Calculated properties

r2SCAN+rVV10 gives Cd₂Mg₂S₃Se (R3̄m, no. 166) a formation enthalpy of -1.18 eV per atom. PBE predicts that Ruddlesden–Popper CdCl₄Cs₂ has a formation enthalpy of -1.69 eV per atom. In the lab, CdCl4Cs2 (I4/mmm) shows a formation enthalpy of -1326 kJ/mol (powder, 298.1 K, solution calorimetry). PBE predicts that Na₄O₃Sn (P1̄, no. 2) has a formation enthalpy of -1.37 eV per atom. r2SCAN gives GeIrZr (Pnma, no. 62) a formation enthalpy of -0.97 eV per atom. r2SCAN predicts that WIrB (Pnma) has a formation enthalpy of -0.25 eV per atom. r2SCAN+U gives NaCaCrF6 (P-31c) a formation enthalpy of -3.46 eV per atom. PBE gives MgO₂Zn (I4₁/amd, no. 141) a formation enthalpy of -1.99 eV per atom. PBE gives Ba₅Bi₃Br (P6₃/mcm, no. 193) a formation enthalpy of -1.23 eV per atom. r2SCAN gives ZrFe6Ga6 (Immm) a formation enthalpy of -0.27 eV per atom. r2SCAN+U gives Cs₂NiO₄Tl (Cmc2₁, no. 36) a formation enthalpy of -1.14 eV per atom. PBE predicts that CsSeTl (C2/m, no. 12) has a formation enthalpy of -0.78 eV per atom. r2SCAN+D4 gives C₆H₄O₂S₂ (P1̄, no. 2) a formation enthalpy of -0.15 eV per atom. r2SCAN predicts that Fe₂SSe₃ (Pm, no. 6) has a formation enthalpy of -0.33 eV per atom. r2SCAN predicts that ZrGa3 (P63/mmc) has a formation enthalpy of -0.41 eV per atom. r2SCAN predicts that CsCl-type AlIr has a formation enthalpy of -1.04 eV per atom. Experiment gives it a formation enthalpy of -185 kJ/mol (give or take 0.018, by direct synthesis calorimetry). PBE predicts that NiSbY (F4̄3m, no. 216) has a formation enthalpy of -0.91 eV per atom.